Fe3B7O13I boracite (F-43c): theory against experiment

Volume
- calculated, r2SCAN+U: 9.49 Å³/atom
- measured: 9.52 Å³/atom (diffraction)